Within r2SCAN meta-GGA, the VW$_3$ (111) surface (space group Fm$\bar{3}$m) (terminated by a half layer of V over W) is found to have a tensile surface stress τ averaged over in-plane directions of 1.5 N/m.
SbSeI (space group P2$_1$/m) was studied in r2SCAN+rVV10, where its hull distance equals 32 meV atom⁻¹, its cohesive energy equals 2.65 eV per atom, its theoretical density equals 5.26 g/cm3 and its heat of formation with spin-orbit effects included equals -0.321 eV per atom. In experiments on SbSeI (Pnma), the density is 5.88 g/cm³ (298 K, X-ray) and the formation enthalpy is -77.31 kJ/mol (powder, 298 K, electromotive force).